First-principles data

Within DFT-PBEsol, the Va$_{\mathrm{N}}^{0}$ defect in SnGe$_{2}$N$_{4}$ [I-42d] (28-site supercell, all Δμ = 0 relative to the elemental phases) is found to have a formation enthalpy of 1.79 eV.

As substituting for Sn (site 2 of 4) in Sn4Ge3Si3 [Imm2] (25% As) was studied in BLYP, where its N(E) within ~0.4 eV of E$_{F}$ equals 0.223 states/eV per atom.

Within r2SCAN+SOC, the (0001) facet of EuHg$_{3}$ [P6$_{3}$/mmc] (slab thickness = 5.0 Å) (remark: not the ground state; doubtful: it includes the strain energy of another functional's geometry) is found to have a surface formation energy of 0.56 J/m2.

The Ir$_{\mathrm{i}}^{0}$ defect in Fr$_{3}$IrF$_{6}$ [Fm-3m] (30-atom supercell) was studied in RS-DDH, where its calculated energy gap between occupied and unoccupied states equals 3.790 eV and its net μ$_{spin}$ per cell equals 1 μ_B.

O substituting for C (site 2 of 2) in Y2C2Se [P-1] (1 in 12) was studied in DFT-r2SCAN, where its N(E) within ~0.4 eV of E$_{F}$ equals 0.265 states/eV per atom.

Within DFT-PBEsol, CeCr$_{2}$CSi$_{2}$ [P4/mmm] is found to have a cell parameter a of 3.941 Å and a lattice parameter c of 5.210 Å. In experiments on it, a = 4.019, c = 5.29 Å (polycrystal, powder XRD).

Within DFT-PBEsol, Sb substituting for Co in Co3Si [P63/mmc] (1 in 18) is found to have a N(E) within ~0.4 eV of E$_{F}$ of 1.262 states/eV per atom.

The Fe$_{\mathrm{Pb}}$ defect in alpha-plumbic oxide (Fe doping level: 25%) was studied in DFT (LDA), where its calculated energy gap between occupied and unoccupied states equals 0.000 eV.

Within r2SCAN+SOC, the (110) facet of Ca$_{5}$Au$_{4}$Ge [P4/mmm] (slab thickness = 10.0 Å) (remark: doubtful: it includes the strain energy of another functional's geometry) is found to have a surface formation energy of 0.72 J/m2.

Sc2GeTe4 [I-4m2] was studied in DFT-PBEsol, where its atomic volume equals 27.8 Å^3/atom.

YTa2Ni9 [R-3m] was studied in vdW-DF2, where its N(E) within ~0.4 eV of E$_{F}$ equals 1.024 states/eV per atom.

Within DFT-HSE06, the (10-10) surface of CaAg4ZnGa2 [R-3m] (5.1 Å film) is found to have a calculated electronic band gap of 0.00 eV.

The Sn$_{\mathrm{Ca}}^{0}$ defect in Ca$_{6}$Sn$_{2}$O [P-3m1] (27-site supercell, all Δμ = 0 relative to the elemental phases) was studied in PET-OMAD-S (machine-learned potential), where its formation enthalpy equals 0.33 eV.

The (100) facet of GeSi$_{5}$ [Pmn2$_{1}$] (film thickness: 7.7 Å, termination: H) was studied in PET-OMAD-S (machine-learned potential), where its surface energy γ relative to the bulk crystal and gas-phase H$_{2}$ equals 0.167 J/m2.

The Va$_{\mathrm{Bi}}^{0}$ defect in In$_{2}$SbBi [I-42d] (32-atom supercell) was studied in DFT-HSE06, where its calculated energy gap between occupied and unoccupied states equals 0.000 eV.

Ta$_{2}$VFe$_{3}$ [P6$_{3}$/mmc] was studied in DFT-PBEsol, where its magnetic moment equals 0.37 Bohr magnetons per atom.

The Ru$_{\mathrm{Ge}}$ defect in orthorhombic magnesium germanium nitride [Pna2$_{1}$] (1/8 substitution) was studied in r2SCAN+D3(BJ)+SOC (remark: doubtful: it includes the strain energy of another functional's geometry), where its ΔE$_{sub}$ equals 3.64 eV.

Ge substituting for Al (site 2 of 7) in Ni4Cu3Al7 [Amm2] (14.3% Ge) was studied in WC, where its N(E) within ~0.4 eV of E$_{F}$ equals 0.298 states/eV per atom.

Within DFT (LDA), the Va$_{\mathrm{Sc}}^{0}$ defect in MgScAlO$_{4}$ [Imma] (28-atom supercell) is found to have a net μ$_{spin}$ per cell of 3 μ_B and a highest spin magnetic moment among all atomic sites of 0.343 μ_B.

Within DFT (LDA), the (10-10) facet of YGa$_{3}$Al$_{2}$ [P-3m1] (slab thickness = 15.7 Å) is found to have a N(E) within ~0.2 eV of E$_{F}$ of 0.355 states/eV per atom.

Within DFT-HSE06, P substituting for S (site 4 of 8) in Ta2NbWS8 [P3m1] (1 in 32) (remark: doubtful: the cells may differ in a second way, such as a distortion that only some of them made, so their differences needn't come from the stated change) is found to have a N(E) within ~0.4 eV of E$_{F}$ of 0.391 states/eV per atom.

Cu substituting for Pd in BaPdGa6 [P4/mmm] (1 in 4) was studied in r2SCAN+SOC, where its N(E) within ~0.4 eV of E$_{F}$ equals 0.284 states/eV per atom.

Within r2SCAN+rVV10, the Cl$_{\mathrm{Te}}$ defect (site 1 of 4) in TiMo$_{3}$Te$_{8}$ [Cm] (1/16 substitution) is found to have a N(E) within ~0.4 eV of E$_{F}$ of 0.364 states/eV per atom.

Within PBEsol+D3(BJ), the (100) facet of GaB$_{4}$As$_{5}$ [Imm2] (slab thickness = 3.5 Å) is found to have an IP of 5.45 eV.

Within DFT-r2SCAN, Cd substituting for Al (site 2 of 2) in Ga2Al3N5 [Imm2] (1 in 15) is found to have a ΔE$_{sub}$ of 6.21 eV.

The (111) surface of Rh3Ga [Pm-3m] (10.9 Å film) was studied in DFT-HSE06, where its N(E) within ~0.2 eV of E$_{F}$ equals 0.593 states/eV per atom.

Within TASK, the Au$_{\mathrm{W}}$ defect in β-tungsten diphosphide (Au doping level: 8.33%) (remark: doubtful: the average over energy may be far from the value at the Fermi level itself, and can even change the other way) is found to have a N(E) within ~0.4 eV of E$_{F}$ of 0.184 states/eV per atom.

Within DFT-HSE06, the (100) surface of W7Mo5 [C2/m] (6.7 Å film) is found to have an E$_{vac}$ − E$_{F}$ of 4.87 eV.

Within DFT-r2SCAN, the Au$_{\mathrm{Ni}}$ defect in Ni$_{4}$AgIn [F-43m] (1/16 substitution) (remark: not the ground state; doubtful) is found to have a ΔE$_{sub}$ of 0.22 eV.

Within rev-vdW-DF2, the Ir$_{\mathrm{Pt}}$ defect in fluorite-type PtSn$_{2}$ (1/8 substitution) (remark: doubtful) is found to have a N(E) within ~0.4 eV of E$_{F}$ of 0.331 states/eV per atom.

Within DFT-r2SCAN, the Zn$_{\mathrm{Ga}}$ defect in LaPt$_{4}$CuGa$_{2}$ [R-3m] (Zn doping level: 25%) is found to have a cell parameter a of 4.253 Å, a lattice parameter c of 26.63 Å, an average distance from the impurity site to the 7 nearest atoms of 2.616 Å and a relative change in volume per atom of -0.319 %.

Within DFT-HSE06, the (100) facet of ZrNbN [P4/nmm] (slab thickness = 6.6 Å) is found to have an E$_{vac}$ − E$_{F}$ of 3.10 eV.